DFT results

Compound & Space group & Case & Method & Remark & Result & experiment \\
\hline
Pb2Pd & I4/mmm & - & LDA & - & density of states N(E) averaged over approximately E$_F$ ± 0.2 eV 0.579 states/eV per atom; average Fermi velocity 8.001 10⁵ m/s & - \\
Ba$_2$SnPbO$_6$ & P4/mmm, No. 123 & - & SevenNet-l3i5 (machine-learned potential) & - & formation energy -1.93 eV atom⁻¹ & - \\
K$_2$YAgBr$_6$ & Fm$\bar{3}$m, No. 225 & - & MACE-MPA-0 (machine-learned potential) & - & cell volume per atom 36.0 Å³/atom & - \\
Li$_5$TaO$_5$ & C2/m, No. 12 & +0.8% uniaxial strain along [100] & GGA-PBE & - & strain energy 0.188 meV per atom; stress along the uniaxial loading direction (positive for tension) 1.121 GPa & - \\
Mn$_3$FeCr$_8$O$_{16}$ & Cm, No. 8 & - & PBE+U & - & formation energy -2.29 eV atom⁻¹ & - \\
MoSSe & - & atomically thin sheet, +1.5% biaxial strain in its plane & r²SCAN & - & strain energy 6.276 meV per atom; mean in-plane 2D stress (positive = tensile) 2.268 N/m & - \\
HfZr$_2$N$_3$ & Immm, No. 71 & - & GGA-PBEsol & without LO-TO splitting & ω$_{max}$(Γ) 517 cm-1 & - \\
Li2TaNbO6 & R3 & +2% biaxial strain in the (0001) plane, other dimensions held & GGA-PBEsol & - & hole effective mass (harmonic mean over directions) 2.019 m₀; strain energy 5.944 meV per atom; avg. in-plane stress (+ = tension) 4.868 GPa & - \\
paratellurite (TeO$_2$) & - & - & PBE+D3(BJ) & doubtful: it includes the strain energy of another functional's geometry & energy relative to the P212121 phase -10.70 meV per atom & - \\
ScBiFe$_2$O$_6$ & R3, No. 146 & spins alternating (0001) planes & r²SCAN+rVV10 & - & total magnetic moment per atom 0.00 μB per atom & - \\
In$_2$MnPbTe$_4$ & I$\bar{4}$2m, No. 121 & - & revPBE & - & calculated energy gap 0.00 eV & - \\
ZrMoO$_5$ & Pmn2$_1$, No. 31 & - & TPSS & - & calculated energy gap 1.01 eV & - \\
orthorhombic Ba2SiO4 & Pnma & at 6 GPa & GGA-PBEsol & - & electron band mass 0.65 m₀ & - \\
BaFCl & P4/nmm & - & GGA-PBEsol & - & cell volume per atom 22.5 Å³/atom & volume 23.56 Å³/atom (diffraction) \\
rock salt LiCl & - & +1% biaxial strain in the (001) plane & GGA-PBEsol & - & softest optical mode frequency at q = 0 (negative if unstable) 182.8 cm-1; average high-frequency dielectric constant 3.050; zero-frequency electronic refractive index (directional average) 1.746; optical anisotropy Δn (n$_e$ − n$_o$) -0.003 & unstrained LiCl (Fm-3m): electronic permittivity 2.78, refractive index 1.662 (at 589 nm, 298 K) \\
NaGd$_4$FeO$_8$ & Cmmm, No. 65 & - & PBE+U & - & largest atomic spin magnetic moment 6.860 μ_B & - \\